crystal & symmetry & functional & result & experiment \\
\hline
AlBa₃Sb₃ & Cmce, #64 & Boltzmann equation in r2SCAN+rVV10 & coherence fraction κC/(κP + κC) at 300 K from r2SCAN BTE calculations 11.35 %; highest-to-lowest directional ratio of lattice thermal conductivity κl at 300 K obtained by solving the BTE with r2SCAN force constants 1.19; smallest eigenvalue of the κL tensor at 300 K (r2SCAN-BTE) 1.04 W/m-K; r2SCAN BTE mode-averaged phonon linewidth normalized by frequency at 300 K 1.40 %; average lattice thermal conductivity at 300 K (r2SCAN+rVV10) 1.18 W/m-K & - \\
MgO₃Sn₂ & Pnma, #62 & Boltzmann equation in r2SCAN & coherence fraction κC/(κP + κC) at 300 K from r2SCAN BTE calculations 8.98 %; highest-to-lowest directional ratio of lattice thermal conductivity κl at 300 K obtained by solving the BTE with r2SCAN force constants 2.30; smallest eigenvalue of the κL tensor at 300 K (r2SCAN-BTE) 2.75 W/m-K; r2SCAN average phonon linewidth-to-frequency ratio at 300 K 3.1 %; lattice thermal conductivity (κxx + κyy + κzz)/3 at 300 K in r2SCAN 4.01 W/m-K & - \\
CuLuS₂ & P3m1, #156 & Boltzmann equation in r2SCAN & coherence fraction κC/(κP + κC) at 300 K from r2SCAN BTE calculations 2.00 %; highest-to-lowest directional ratio of lattice thermal conductivity κl at 300 K obtained by solving the BTE with r2SCAN force constants 1.35; smallest eigenvalue of the κL tensor at 300 K (r2SCAN-BTE) 4.44 W/m-K; r2SCAN BTE mode-averaged phonon linewidth normalized by frequency at 300 K 3.10 %; lattice thermal conductivity (κxx + κyy + κzz)/3 at 300 K in r2SCAN 5.48 W/m-K & - \\
CuIn₂PSe₂ & I-4m2, #119 & Boltzmann equation in r2SCAN+rVV10 & coherence fraction κC/(κP + κC) at 300 K from r2SCAN BTE calculations 0.95 %; highest-to-lowest directional ratio of lattice thermal conductivity κl at 300 K obtained by solving the BTE with r2SCAN force constants 1.35; smallest eigenvalue of the κL tensor at 300 K (r2SCAN-BTE) 7.69 W/m-K; r2SCAN BTE mode-averaged phonon linewidth normalized by frequency at 300 K 2.78 %; average lattice thermal conductivity at 300 K (r2SCAN+rVV10) 9.5 W/m-K & - \\
hexagonal CdTe & - & Boltzmann equation in r2SCAN+rVV10 & coherence fraction κC/(κP + κC) at 300 K from r2SCAN BTE calculations 1.47 %; highest-to-lowest directional ratio of lattice thermal conductivity κl at 300 K obtained by solving the BTE with r2SCAN force constants 1.07; smallest eigenvalue of the κL tensor at 300 K (r2SCAN-BTE) 3.78 W/m-K; r2SCAN BTE mode-averaged phonon linewidth normalized by frequency at 300 K 2.98 %; lattice thermal conductivity (κxx + κyy + κzz)/3 at 300 K (r2SCAN, BTE) 3.86 W/m-K; mean phonon thermal conductivity κph at 300 K and 20 nm grain size calculated using r2SCAN with van der Waals corrections 1.23 W/m-K & CdTe (F-43m): thermal conductivity = 7.5 W/(m K) (300 K) \\
antifluorite Mg₂Si & - & Boltzmann equation in r2SCAN & coherence fraction κC/(κP + κC) at 300 K from r2SCAN BTE calculations 1.00 %; highest-to-lowest directional ratio of lattice thermal conductivity κl at 300 K obtained by solving the BTE with r2SCAN force constants 1.00; smallest eigenvalue of the κL tensor at 300 K (r2SCAN-BTE) 12.44 W/m-K; r2SCAN BTE mode-averaged phonon linewidth normalized by frequency at 300 K 1.40 %; lattice thermal conductivity (κxx + κyy + κzz)/3 at 300 K in r2SCAN 12.44 W/m-K & thermal conductivity = 7.9 W/(m K) (300 K) \\
2H-SnS2 & P-3m1 & Boltzmann equation in r2SCAN+rVV10 & coherence fraction κC/(κP + κC) at 300 K from r2SCAN BTE calculations 0.75 %; highest-to-lowest directional ratio of lattice thermal conductivity κl at 300 K obtained by solving the BTE with r2SCAN force constants 6.95; smallest eigenvalue of the κL tensor at 300 K (r2SCAN-BTE) 2.32 W/m-K; r2SCAN BTE mode-averaged phonon linewidth normalized by frequency at 300 K 1.90 %; lattice thermal conductivity (κxx + κyy + κzz)/3 at 300 K (r2SCAN, BTE) 11.54 W/m-K & SnS2 (P-3m1): thermal conductivity = 3.45 W/(m K) (nanostructure, 16 nm, in the basal plane, 295 K, microfabricated thermoelectric measurement platform) \\
O₃PbZr & R-3, #148 & Boltzmann equation in r2SCAN+rVV10 & coherence fraction κC/(κP + κC) at 300 K from r2SCAN BTE calculations 5.72 %; highest-to-lowest directional ratio of lattice thermal conductivity κl at 300 K obtained by solving the BTE with r2SCAN force constants 4.43; smallest eigenvalue of the κL tensor at 300 K (r2SCAN-BTE) 1.47 W/m-K; r2SCAN BTE mode-averaged phonon linewidth normalized by frequency at 300 K 2.50 %; lattice thermal conductivity (κxx + κyy + κzz)/3 at 300 K (r2SCAN, BTE) 4.83 W/m-K & O3PbZr (Pbam): thermal conductivity = 0.0136 W/(cm K) (ceramic, 345.2 K, 74.5% dense, measured in vacuum) \\
BaF₆Mg₂ & P4/mmm, #123 & Boltzmann equation in r2SCAN & coherence fraction κC/(κP + κC) at 300 K from r2SCAN BTE calculations 11.79 %; highest-to-lowest directional ratio of lattice thermal conductivity κl at 300 K obtained by solving the BTE with r2SCAN force constants 2.03; smallest eigenvalue of the κL tensor at 300 K (r2SCAN-BTE) 2.23 W/m-K; r2SCAN BTE mode-averaged phonon linewidth normalized by frequency at 300 K 5.35 %; lattice thermal conductivity (κxx + κyy + κzz)/3 at 300 K in r2SCAN 3.76 W/m-K & - \\
PRbSe₃ & P3₁21, #152 & Boltzmann equation in r2SCAN+rVV10 & coherence fraction κC/(κP + κC) at 300 K from r2SCAN BTE calculations 56.98 %; highest-to-lowest directional ratio of lattice thermal conductivity κl at 300 K obtained by solving the BTE with r2SCAN force constants 1.56; smallest eigenvalue of the κL tensor at 300 K (r2SCAN-BTE) 0.25 W/m-K; r2SCAN BTE mode-averaged phonon linewidth normalized by frequency at 300 K 7.00 %; lattice thermal conductivity (κxx + κyy + κzz)/3 at 300 K (r2SCAN, BTE) 0.30 W/m-K & - \\
La₃ScSe₆ & R-3, #148 & Boltzmann equation in r2SCAN+rVV10 & coherence fraction κC/(κP + κC) at 300 K from r2SCAN BTE calculations 12.48 %; highest-to-lowest directional ratio of lattice thermal conductivity κl at 300 K obtained by solving the BTE with r2SCAN force constants 1.40; smallest eigenvalue of the κL tensor at 300 K (r2SCAN-BTE) 1.45 W/m-K; r2SCAN BTE mode-averaged phonon linewidth normalized by frequency at 300 K 1.73 %; average lattice thermal conductivity at 300 K (r2SCAN+rVV10) 1.84 W/m-K & - \\
ordered Mg₀.₅Zn₀.₅Te₀.₅Se₀.₅ & R3m, #160 & Boltzmann equation in r2SCAN+rVV10 & coherence fraction κC/(κP + κC) at 300 K from r2SCAN BTE calculations 0.00 %; highest-to-lowest directional ratio of lattice thermal conductivity κl at 300 K obtained by solving the BTE with r2SCAN force constants 1.34; smallest eigenvalue of the κL tensor at 300 K (r2SCAN-BTE) 11.13 W/m-K; r2SCAN BTE mode-averaged phonon linewidth normalized by frequency at 300 K 0.90 %; average lattice thermal conductivity at 300 K (r2SCAN+rVV10) 13.68 W/m-K & - \\
AsMgPSi & I2₁2₁2₁, #24 & Boltzmann equation in r2SCAN & coherence fraction κC/(κP + κC) at 300 K from r2SCAN BTE calculations 0.62 %; r2SCAN anisotropy ratio (max/min) of the lattice thermal conductivity κL at 300 K 1.16; lattice thermal conductivity along the least conductive direction at 300 K (r2SCAN) 16.45 W/m-K; r2SCAN average phonon linewidth-to-frequency ratio at 300 K 0.6 %; lattice thermal conductivity (κxx + κyy + κzz)/3 at 300 K (r2SCAN, BTE) 17.66 W/m-K & - \\
MoSeTe & P-3m1, #164 & Boltzmann equation in r2SCAN+rVV10 & coherence fraction κC/(κP + κC) at 300 K from r2SCAN BTE calculations 0.14 %; highest-to-lowest directional ratio of lattice thermal conductivity κl at 300 K obtained by solving the BTE with r2SCAN force constants 15.95; smallest eigenvalue of the κL tensor at 300 K (r2SCAN-BTE) 1.99 W/m-K; r2SCAN BTE mode-averaged phonon linewidth normalized by frequency at 300 K 0.36 %; average lattice thermal conductivity at 300 K (r2SCAN+rVV10) 21.81 W/m-K & - \\
Ba₂F₈KLa & I4/mmm, #139 & Boltzmann equation in r2SCAN & coherence fraction κC/(κP + κC) at 300 K from r2SCAN BTE calculations 7.00 %; highest-to-lowest directional ratio of lattice thermal conductivity κl at 300 K obtained by solving the BTE with r2SCAN force constants 1.35; smallest eigenvalue of the κL tensor at 300 K (r2SCAN-BTE) 3.05 W/m-K; r2SCAN BTE mode-averaged phonon linewidth normalized by frequency at 300 K 3.40 %; lattice thermal conductivity (κxx + κyy + κzz)/3 at 300 K in r2SCAN 3.41 W/m-K & - \\
ordered Mg₀.₇₅Zn₀.₂₅S & P-43m, #215 & Boltzmann equation in r2SCAN & coherence fraction κC/(κP + κC) at 300 K from r2SCAN BTE calculations 1.53 %; highest-to-lowest directional ratio of lattice thermal conductivity κl at 300 K obtained by solving the BTE with r2SCAN force constants 1.00; smallest eigenvalue of the κL tensor at 300 K (r2SCAN-BTE) 17.72 W/m-K; r2SCAN BTE mode-averaged phonon linewidth normalized by frequency at 300 K 0.78 %; lattice thermal conductivity (κxx + κyy + κzz)/3 at 300 K in r2SCAN 17.72 W/m-K & - \\